DFT results

PBEsol predicts that Pu2Co in P-62m (+3.6% biaxial strain in the (0001) plane) has a strain normal to the (0001) plane of -6.576 %. r2SCAN gives PdMn in P4/mmm a net magnetic moment of 0.0 μB per atom. r2SCAN+D3(BJ) predicts that C20H8N2S4 in P21 (remark: doubtful: it relaxed to a cell whose proportions differ from the given one's by over 8%) has a hole mass (harmonic mean over directions) of 7.804 m_e. CHGNet 0.3.0+D3(BJ) (machine-learned potential) predicts that Sc5CuSe6S2 in R3m (+1% biaxial strain in the (0001) plane) has an energy relative to the unstrained cell of 0.760 meV/atom and a mean in-plane stress, positive in tension of 0.522 GPa. PBEsol+SOC gives UCoGa5 in P4/mmm (+3% uniaxial strain along [001]) a volume of 17 Å³ per atom. Experiment gives unstrained UCoGa5 (P4/mmm) a volume of 17.21 Å³/atom (diffraction). PBEsol predicts that CuPt2NiAl4 in Cmmm has a density of states within about 0.2 eV of the Fermi level of 0.298 states/eV per atom. rev-vdW-DF2 gives Ta2Te8ICl in C2 a hole mass (harmonic mean over directions) of 0.575 m_e. r2SCAN gives CaGa2GeO6 in R-3 a shear modulus (Hill average) of 68.12 GPa, a Young's modulus (Hill average) of 173.3 GPa, an elastic constant C11 of 324.7 GPa, an elastic constant C12 of 111.3 GPa and an elastic constant C13 of 48.94 GPa. r2SCAN gives La2YIn3Se6 in C2/m a mean electron effective mass of 0.74 electron masses. r2SCAN gives MgHgSi2As4 in C2 a calculated band gap of 1.2 eV. r2SCAN predicts that Ag2ZnGeTe4 in I-42m has a density of states within about 0.2 eV of the Fermi level of 0.060 states/eV per atom. PBEsol gives Mn2IrCo2PdGa2 in P-4m2 (+2.4% biaxial strain in the (001) plane) a net magnetic moment of 1.1 μB per atom. SevenNet-l3i5 (machine-learned potential) gives IrNi4 in I4/mmm a volume of 12 Å³ per atom. r2SCAN gives BaPb3 in R-3m (-1.6% biaxial strain in the (0001) plane) a strain normal to the (0001) plane of 1.013 %. PBEsol predicts that Ag2Al3 in I4/mmm (remark: doubtful) has a density of states within about 0.2 eV of the Fermi level of 0.331 states/eV per atom. r2SCAN+D4 gives C13H6S12 in P-1 a calculated smallest direct gap of 1.345 eV.